Simulation summary

When Sc₄In₃GaO₁₂ (space group P1̄, No. 2) is calculated with TM, the volume is 11.6 Å³/atom. When Ca₂Al₄Se₃S₅ (space group P1, No. 1) is calculated with PET-OMAD-S (machine-learned potential), the volume is 22.5 Å³/atom. When MgHg4S4Se (space group R3m) is calculated with PBEsol+D3(BJ), the volume is 25.3 Å³/atom. We ran PET-OMat-S (machine-learned potential) on TaNbCo₃Cu (space group R3m, No. 160) (+3% (0001) biaxial strain) and found that its volume is 13.4 Å³/atom. In experiments on unstrained AlN (P63mc), the volume is 10.43 Å³/atom (diffraction). When zinc-blende aluminium nitride (+1% (001) biaxial strain) is calculated with MEAM (force field), the volume is 10.4 Å³/atom. We ran DFT (LDA) on CdGaAsS (space group R3m) and found that its volume is 23.1 Å³/atom. When CaScTaCu₂ (space group I4̄m2, No. 119) is calculated with optB88-vdW (remark: doubtful: it relaxed to a cell whose proportions differ from the given one's by over 8%), the volume is 20.2 Å³/atom. We ran r2SCAN+D3(BJ) on Sb₄Se₃ (space group Pnma, No. 62) (at a pressure of 1.5 GPa) and found that its volume is 29.7 Å³/atom. We ran hybrid DFT (HSE06) on HfCuAl₂ (space group P4/mmm, No. 123) and found that its volume is 16.1 Å³/atom. When AlB2N3 (space group I-4m2) (+2.25% biaxial strain in the (110) plane) is calculated with DFT (r2SCAN), the volume is 7.5 Å³/atom. We ran SevenNet-0 (machine-learned potential) on LuMn₂O₆ (space group P3̄1m, No. 162) and found that its volume is 11.3 Å³/atom. When Cs₂SrSn₂Se₄ (space group C2/m, No. 12) is calculated with DFT-PBEsol, the volume is 33.9 Å³/atom. When TiC (Fm-3m) is measured, the volume is 10.13 Å³/atom (diffraction). When TiC (titanium(IV) carbide) (space group P6/mmm, No. 191) is calculated with DFT-PBEsol, the volume is 10.3 Å³/atom. We ran vdW-DF3-opt1 on GaAlNAs (space group P4̄m2, No. 115) and found that its volume is 16.1 Å³/atom. We ran hybrid DFT (HSE06) on Na2MgSnSe4 (space group I-4) (at 1 GPa) and found that its volume is 28.5 Å³/atom. We ran PET-MAD-S 1.6+D3(BJ) (machine-learned potential) on KGeP (space group P3m1, No. 156) and found that its volume is 24.6 Å³/atom. When KAgZrF₆ (space group P312, No. 149) (at a pressure of 10 GPa) is calculated with SCAN+rVV10, the volume is 14.0 Å³/atom. When Mg₂BeHg₃Se₃Te₃ (space group Cm, No. 8) is calculated with PET-MAD-S 1.6 (machine-learned potential), the volume is 29.2 Å³/atom. When InGaAl₄P₆ (space group P3m1, No. 156) (-1% (0001) biaxial strain) is calculated with SevenNet-l3i5+D3(BJ) (machine-learned potential), the volume is 20.6 Å³/atom. When Al₂Si₂S₃O₃ (space group P1, No. 1) is calculated with DFT-PBEsol, the volume is 14.3 Å³/atom. When La2Pt2Hg (space group Immm) is calculated with hybrid DFT (HSE06), the volume is 24.0 Å³/atom. When MgZnSSe (space group P4̄m2, No. 115) is calculated with PET-OMAD-S (machine-learned potential), the volume is 22.5 Å³/atom. We ran PET-OMAD-S+D3(BJ) (machine-learned potential) on InSe (space group R-3m) and found that its volume is 27.5 Å³/atom. When La₂Zr₂O₅Te₂ (space group I4/mmm, No. 139) (at a pressure of 6 GPa) is calculated with DFT (r2SCAN), the volume is 19.3 Å³/atom. We ran PET-MAD-S 1.6 (machine-learned potential) on Hf2PbC (space group P63/mmc) (-0.75% biaxial strain in the (0001) plane) and found that its volume is 17.7 Å³/atom. In the lab, AgIn2 (I4/mcm) shows a volume of 22.17 Å³/atom (diffraction). We ran DFT-PBEsol on AgIn2 (space group R-3m) and found that its volume is 22.1 Å³/atom. When HfTi₂GeO₈ (space group Imm2, No. 44) is calculated with PET-OMat-S+D3(BJ) (machine-learned potential), the volume is 10.8 Å³/atom. We ran PET-MAD-S 1.6 (machine-learned potential) on RhPdZnAl (space group P4mm, No. 99) (uniaxial strain ε = +3% along [110]) and found that its volume is 13.8 Å³/atom. When LiNbOsSn (space group F4̄3m, No. 216) is calculated with DFT (r2SCAN), the volume is 15.8 Å³/atom. When CaH₄O₂BrCl (space group Imm2, No. 44) is calculated with hybrid DFT (HSE06), the volume is 18.3 Å³/atom. We ran DFT (r2SCAN) on BaSr₂In₄O₉ (space group R32, No. 155) and found that its volume is 14.9 Å³/atom. We ran hybrid DFT (HSE06) on Ag2Au2Sn (space group Cm) and found that its volume is 18.7 Å³/atom.